Simulation summary

AlB2-type ZrB2 by DFT (r2SCAN) => isotropic modulus of rigidity 237 GPa, E (polycrystalline average) 537 GPa, elastic constant C11 576 GPa, elastic constant C66 260 GPa [lab value: shear modulus 221 GPa, Young's modulus 450 GPa (ceramic), C11 568 GPa (hexagonal), C66 255.4 GPa (single crystal, 300 K, rectangular parallelepiped resonance)]
Ba2Cu3O4Cl2 (I4/mmm) by B3LYP => Debye characteristic temperature 296 K
zircon-type YAsO4 (I41/amd, No. 141), at the r2SCAN geometry by r2SCANh => calculated E_g (direct) 5.83 eV
chalcopyrite CuInSe2 (I-42d, No. 122) by LAK => formation energy -0.62 eV per atom [lab value: formation enthalpy -200 kJ/mol]
clausthalite (PbSe) by RPBE => cell length a 6.296 Å [lab value: a = 6.14 Å (cubic)]
Mn3Ta2O8 (I41/a, No. 88) by PBE+D3 (remark: D3 may have made this false; in its own antiferromagnetic order) => magnetization M 0.00 Bohr magnetons per atom
γ-CuBr (F-43m, No. 216) by DFT-PBEsol => static dielectric constant 8.7 [lab value: static permittivity 8 (zincblende, at 3 MHz)]
LuAu2 (I4/mmm) by revPBE+D3 => formation energy -0.85 eV per atom
LaAu (Pnma, No. 62) by HSE06+D3 => atomic volume 26.1 Å³ per atom
Lu (P63/mmc) by revPBE => magnetization M 0.00 Bohr magnetons per atom
ThCr2Si2-type BaPd2As2 by optB86b-vdW => atomic volume 21.1 Å³ per atom
zinc-blende MgS, at the r2SCAN geometry by hybrid DFT (HSE06) => calculated E_g (direct) 4.53 eV
Magnéli phase V4O7 by revPBE+D3 => atomic volume 10.0 Å³ per atom [lab value: volume 9.82 Å³/atom (diffraction)]
berthierite (FeSb2S4) (Pnma, No. 62) by optB88-vdW => atomic volume 20.4 Å³ per atom [lab value: volume 21.77 Å³/atom (diffraction)]
Cs2CdSn3Se8 (P212121, No. 19) by r2SCAN0 => calculated E_g (direct) 3.19 eV [lab value: band gap 2.16 eV (orthorhombic)]
rock-salt NbC (Fm-3m) by DFT-PBE => longitudinal wave velocity v_l 8.63 km/s, shear-wave speed 5.15 km/s, Debye characteristic temperature 753 K [lab value: Debye temperature 761 K (NaCl type, calorimetric)]
PbSiO3 (P2/c) by BEEF-vdW => formation energy -2.20 eV per atom [lab value: formation enthalpy -273.83 kcal/mol, or -2.3749 eV/atom (alamosite)]
UAl3 (Pm-3m) by DFT-PBE => atomic volume 19.5 Å³ per atom [lab value: volume 19.23 Å³/atom (diffraction)]
CaBi2 (Cmcm, No. 63) by vdW-DF2 => formation energy -0.48 eV per atom
CoS2 (Pa-3) by HSE06+D3 => atomic volume 14.0 Å³ per atom [lab value: volume 14.16 Å³/atom (295 K, diffraction)]
SrZrO3 (Pnma) by DFT-PBE => atomic volume 14.1 Å³ per atom [lab value: volume 13.79 Å³/atom (diffraction)]
Cs3As (P63cm, No. 185) by revPBE => cell length a 11.396 Å, lattice constant c 11.669 Å [lab value: a = 10.783, c = 11.147 Å (single crystal, 293 K, single-crystal X-ray diffraction)]
C15 ZrMo2 (Fd-3m, No. 227) by DFT-PBE => bulk modulus 189 GPa [lab value: bulk modulus 200.4 GPa (C15 Laves, polycrystal, sample with 5% Mo, corrected for porosity, ultrasonic pulse-echo)]
brucite Mg(OH)2 (P-3m1) by r2SCAN+rVV10, Reuss's bound, as under hydrostatic pressure => bulk modulus 55 GPa [lab value: bulk modulus 39.6 GPa (brucite (CdI2-type, trigonal), 300 K, synchrotron powder X-ray diffraction under pressure)]